Calculated properties

1. AgAl3 [C2/m]: PBE+SOC electronic DOS in a window of about ±0.2 eV centered on the Fermi energy 0.349 states/eV per atom
2. Ge3Si3N8 [P-6, No. 174], O-on-N substitution (next to 3 Ge), 6.25% O doping: PBE0 calculated largest energy gap near the Fermi level 4.075 eV, calculated ε(lowest unoccupied) − ε(highest occupied) 0.000 eV
3. Pd2Ni5IrSi8 [Cm]: MACE-MPA-0 (machine-learned potential) mean atomic volume 13.1 A^3/atom
4. indium monotelluride [I4/mcm, No. 140]: PBEsol mean atomic volume 30.6 A^3/atom [measured: InTe (Fm-3m): volume = 29.22 Å³/atom (diffraction)]